* Li2TlPO4 (space group I-42m), -0.5% uniaxial strain parallel to [100]: HSE06 calculated direct gap E_g,dir 4.552 eV, strain energy per atom 0.023 meV per atom, uniaxial stress (+ tensile, − compressive) -0.121 GPa
* R-niobium pentoxide, shear strain of +3.6% between the [010] and [001] directions: r²SCAN (remark: without LO-TO splitting) maximum zone-center phonon frequency (no LO-TO splitting) 826 cm⁻¹; vs lab value: unstrained Nb2O5 (N, C2/m): highest zone-centre phonon 995 cm⁻¹ (298 K)
* K2H2Te (space group C2/c): PBEsol+SOC lowest q = 0 optical phonon frequency ν_opt (minus sign if imaginary) -87.19 cm⁻¹
* Cs2KOCl (space group P4/mmm): PBEsol volume per atom 33.6 Å³ per atom
* Ti6In2O (space group P4/mmm): r²SCAN formation energy from the elements -0.77 eV atom⁻¹
* ordered HfZn0.5Cd0.5 (space group P4/mmm): rev-vdW-DF2 (remark: doubtful: the average over energy may be far from the value at the Fermi level itself, and can even change the other way) DOS near E_F (about ±0.2 eV) 0.836 states/eV per atom
* BaS2 (space group I4/mcm), +1.5% biaxial strain in the (001) plane: r²SCAN length of lattice vector a 6.458 angstrom, c-axis length 8.128 angstrom, crystal density 3.946 g/cm³, mean NN distance 2.504 angstrom, shortest center-to-vertex distance in the S coordination polyhedron 2.109 angstrom, maximum distance from S to its first-shell neighbors 2.109 angstrom; vs lab value: unstrained BaS2 (YbS2 type, C2/c): density 3.84 g/cm³ (single crystal, X-ray density, X-ray diffraction)
* ZnHg2O3 (space group Cc): PBEsol+D3(BJ) calculated bandgap 0.35 eV
* TiSn2S6 (space group P-31m): HSE06+D3(BJ) volume per atom 20.8 Å³ per atom
* germanium ditelluride (space group P-3m1): r²SCAN (remark: without LO-TO splitting) maximum zone-center phonon frequency (no LO-TO splitting) 163 cm⁻¹
* Mg2Al3InO8 (space group Cm): r²SCAN crystal density 4.757 g/cm³, mean NN distance 1.928 angstrom, length of lattice vector a 9.434 angstrom, b-axis lattice constant 2.846 angstrom, c-axis length 9.682 angstrom, cell angle beta (conventional cell) 90.81 degrees
* lithium phosphate (space group I-42m): PET-OMat-S (machine-learned potential) (remark: without LO-TO splitting) maximum zone-center phonon frequency (no LO-TO splitting) 964 cm⁻¹; vs lab value: Li3PO4 (Pnma): highest zone-centre phonon 1153 cm⁻¹ (powder, infrared absorption)